triclinic Cd₆SeTe₅ (space group P1), neutral Te vacancy (V_Te) (site 4 of 5), 24-site supercell; TPSSh; calculated widest gap near the Fermi level 1.529 eV; calculated gap between filled and empty levels 1.529 eV
Ta₅Mo₂, film, in (001) orientation,, roughly 14 Å in thickness, a {310} face of the cubic parent, outermost tantalum substituted with hafnium; vdW-DF2; calculated band gap 0.00 eV
Co8Ga (space group I4/mmm), (001) surface, 7.0 Å film; DFT (PBEsol); mean distance to the nearest neighbour 2.384 Å; distance between the film's outermost nuclei 5.430 Å; shortest distance between two atoms 2.365 Å
orthorhombic Ru₂AgCu₃ (space group Amm2), (110)-oriented surface, d_slab = 4.4 Å; r2SCAN meta-GGA; calculated band gap 0.00 eV
La5PdCu2 (space group Fmmm), Zn substituting for Pd, 1 in 4; DFT (PBEsol); lattice constant a 10.33 Å; lattice constant b 10.30 Å; lattice constant c 15.71 Å; mean distance from the doped site to its 8 nearest neighbours 3.176 Å; change in volume per atom 0.554 %
orthorhombic Na₃Ca₂TaO₆ (space group Fddd), (001)-oriented surface, d_slab = 4.9 Å; HSEsol; calculated band gap 3.37 eV
tetragonal HfCrPt₆ (space group P4/mmm), neutral Pt vacancy (V_Pt) (next to 2 Cr, 2 Hf and 8 Pt), 32-atom simulation cell, with respect to the elemental phases; HSE06 hybrid DFT (remark: doubtful: it includes the strain energy of another functional's geometry); formation energy 2.13 eV
hexagonal YPt₂Al (space group P6₃/mmc), (10-10)-oriented surface, d_slab = 11.2 Å; r2SCAN meta-GGA; work function 3.67 eV
cubic Fr₂KYBr₆ (space group Fm-3m); r2SCAN meta-GGA (remark: doubtful); hole mass (harmonic mean over directions) 1.842 m_e
Pd8SbSe2 (space group C2/m), (100) surface, 13.9 Å film; r2SCAN+SOC; calculated band gap 0.00 eV
Mg3Ir2Ag (space group P4/mmm); r2SCAN+rVV10; volume 15.5 Å³/atom
monoclinic Cu₂Al₂S₃Se (space group C2), Zn-on-Al substitution (Zn_Al), site fraction 1/8; r2SCAN meta-GGA; substitution energy 1.35 eV
orthorhombic Cs₂Cu₂ZrTe₄ (space group C222), Lu-on-Zr substitution (Lu_Zr), site fraction 1/4; r2SCAN meta-GGA; lattice constant a 6.334 Å; lattice constant b 15.38 Å; lattice constant c 6.340 Å; mean distance from the doped site to its 4 nearest neighbours 2.820 Å; change in volume per atom 0.391 %
Ru3RhCo5 (space group Fmm2); DFT (PBEsol); magnetic moment 0.01 μB/atom
RhGe (space group Pnma); optB88-vdW (remark: doubtful: it includes the strain energy of another functional's geometry); formation energy -0.39 eV/atom [lab value: formation enthalpy = -110 kJ/mol (by direct synthesis calorimetry)]
hexagonal ScAuSn (space group P6₃mc), (10-10)-oriented surface, d_slab = 15.7 Å; DFT (PBEsol); density of states within about 0.2 eV of the Fermi level 0.415 states/eV per atom
Ga2Si2O7 (space group C2/m), Pb substituting for Ga, 1 in 8; WC; net spin moment of the cell 0.998 μB; largest spin moment on one atom 0.263 μB
W4Ni3 (space group Cm), (010) surface, 4.0 Å film; SOGGA (remark: doubtful: the cell's symmetry or starting geometry may have kept it from a lower structure); work function 4.41 eV
rhombohedral ZrTiAs₂ (space group R3m), (11-20)-oriented surface, d_slab = 3.7 Å; r2SCAN meta-GGA; surface energy 1.23 J/m2
Si7C4Ge3 (space group P1), neutral Li interstitial, 28-atom cell; MS1; density of states within about 0.4 eV of the Fermi level 0.112 states/eV per atom
monoclinic Pb₂FeBiO₆ (space group C2/m), (010)-oriented surface, d_slab = 8.5 Å; HSE06 hybrid DFT (remark: not the ground state; doubtful: it includes the strain energy of another functional's geometry); surface energy 0.33 J/m2
WIrRh, film, in (010) orientation,, ~9 Å thick, indexed on the ordered crystal's axes, outermost Ir replaced by Co; DFT (PBEsol); work function 4.93 eV
LaY3Sc4O12 (space group Pm), Ti substituting for Sc (site 1 of 2), 1 in 8; DFT (PBEsol); net spin moment of the cell 1 μB; largest spin moment on one atom 0.597 μB
tetragonal NbWMo (space group I4mm); r2SCAN meta-GGA; volume 16.4 Å³/atom
rhombohedral Co₂Pd₃ (space group R-3m), (10-11)-oriented surface, d_slab = 9.2 Å; DFT (PBEsol); surface energy 2.04 J/m2
tetragonal Sr₂SbBr (space group I4₁/amd); r2SCANh; calculated band gap 1.76 eV
monoclinic Fe₉Ge (space group C2/m), (010)-oriented surface, d_slab = 6.0 Å; MACE-MPA-0 (machine-learned potential); surface energy 2.28 J/m2
rhombohedral LiSc₂NbO₆ (space group R3), Co-on-Li substitution (Co_Li), site fraction 1/4; AK13; net spin moment of the cell 2 μB; largest spin moment on one atom 2.048 μB
Ca3Mg3In2 (space group P-62m), (10-10) surface, 13.9 Å film; DFT (PBEsol); surface energy 0.86 J/m2
BaZn2Ga6 (space group P4/mmm), neutral Zn vacancy, 36-atom cell, from the pure elements; HSE06 hybrid DFT (remark: doubtful: it includes the strain energy of another functional's geometry); formation energy 0.65 eV
HfCo6Si6 (space group P6/mmm), (10-11) surface, 7.3 Å film; HSE06 hybrid DFT (remark: doubtful: it includes the strain energy of another functional's geometry); surface energy 2.34 J/m2
WMo3C4 (space group Pmn21), (100) surface, 7.2 Å film; HISS (remark: doubtful: the k-mesh, or the interpolation on it, may be too coarse); density of states within about 0.2 eV of the Fermi level 0.227 states/eV per atom